Computed values

## double perovskite Sr₂ZnTeO₆ [I4/m]
DFT (r2SCAN) results
computed band gap Eg: 2.43 eV
experiment: Sr2ZnTeO6 (C2/m): band gap = 4.14 eV (powder, 298 K, diffuse reflectance)

## ScFe₃B₂ [P6/mmm], (30-31) slab
DFT (r2SCAN) results
γ_surf: 2.66 J/m²

## ZrTiZnN [Cmcm], (150) slab
DFT (r2SCAN) results
γ_surf: 1.71 J/m²

## Ti3Nb2Ge3 [P63/mcm]
DFT (r2SCAN) results
volumetric mass density: 6.78 g/cc
decomposition energy (negative if stable): 47 meV/atom
cohesive energy per atom: 5.46 eV per atom
DOS at the Fermi level: 0.65 per eV per atom

## Tl₂Hg₃Te₄ [C2/c]
r²SCAN+rVV10 results
volumetric mass density: 8.72 g/cc
decomposition energy (negative if stable): -18 meV/atom
cohesive energy per atom: 2.12 eV per atom

## La₃CuSnSe₇ [P6₃], (10-10) slab
DFT (r2SCAN) results
γ_surf: 0.53 J/m²

## Zr₈Ru₃Zn [P422]
DFT (r2SCAN) results
bulk modulus B: 121 GPa

## tetradymite-type Sb2Te2Se [R-3m]
hybrid DFT (HSE06) results
remark: without spin-orbit coupling
computed band gap Eg: 0.35 eV
experiment: band gap = 0.34 eV (296 K, optical transmission)

## CuCrO2 [R-3m]
r²SCAN+U+rVV10 results
volumetric mass density: 5.66 g/cc
decomposition energy (negative if stable): -59 meV/atom

## Gd₄Ga₂O₉ [P2₁/c]
DFT (r2SCAN) results
remark: the magnetic order is undecided
largest local moment: 6.86 μB
μ_0M_s: 0.00 T
energy advantage of parallel spin alignment over the best alternative arrangement: -3 meV per magnetic atom

## chalcopyrite BeSnAs₂ [I-42d]
AFQMC on cohesion (against r²SCAN) results
AFQMC correction to E_coh: 0.03 eV per atom

## SrB₄S₇ [Pmn2₁]
hybrid DFT (HSE06) results
magnetization M: 0.00 μ_B/atom

## CsCeS₂ [R-3m]
r²SCAN+rVV10 results
computed Eg (direct): 0.66 eV

## LiMnAlF6 [P-31c]
r²SCAN+rVV10 results
magnetization M: 0.00 μ_B/atom

## orthorhombic calcium zirconium trioxide, (121) slab
DFT (r2SCAN) results
γ_surf: 1.37 J/m²

## SbSe2 [C2/m], compare: mixture
RPBE results
V_RPBE: 41.18 A^3/atom
formation energy computed using the RPBE functional: -0.195 eV per atom